DFT results

We ran r2SCAN meta-GGA on CsGeSbI6 (P312) and found that its volume is 50.7 Å³/atom.

When AuCuAl2O4 (P-6m2) (at 4 GPa) is calculated with r2SCAN meta-GGA, the volume is 10.3 Å³/atom.

When In6N4PAs (P3m1) is calculated with r2SCAN+D4, the volume is 18.7 Å³/atom.

When Hf2Mn3Ir (R-3m) (-1% biaxial strain in the (11-20) plane) is calculated with HSE06 hybrid DFT (remark: not the ground state), the volume is 16.6 Å³/atom.

When tetragonal Pt2Si (+1% uniaxial strain along [001]) is calculated with AM05, the volume is 15.3 Å³/atom. As measured, unstrained Pt2Si (I4/mmm) has a volume of 15.49 Å³/atom (diffraction).

We ran r2SCAN+D3(BJ) on SnPtS3Se (Cm) (+3% uniaxial strain along [001]) and found that its volume is 22.3 Å³/atom.

When Ag2HOCl (P4mm) is calculated with rVV10, the volume is 15.6 Å³/atom.

We ran r2SCAN meta-GGA on AlTaO4 (Cmmm) and found that its volume is 10.3 Å³/atom. As measured, AlTaO4 (C2/m) has a volume of 11.73 Å³/atom (diffraction).